{"formula": "wurtzite AlP", "sg": "P63mc", "xc": "GFN1-xTB (tight binding)", "average volume per atom [Å^3/atom]": 22}
{"formula": "rhombohedral AlGa3Mg2O8", "sg": "#160", "case": "(0001) plane strained biaxially by -0.75%", "xc": "DFT (PBEsol)", "average volume per atom [Å^3/atom]": 10}
{"formula": "antiperovskite Mn4N", "xc": "HSE03", "average volume per atom [Å^3/atom]": 14, "lab value": "volume 11.57 Å³/atom (diffraction)"}
{"formula": "rhombohedral MoB3", "sg": "#166", "xc": "DFT-LDA", "average volume per atom [Å^3/atom]": 9}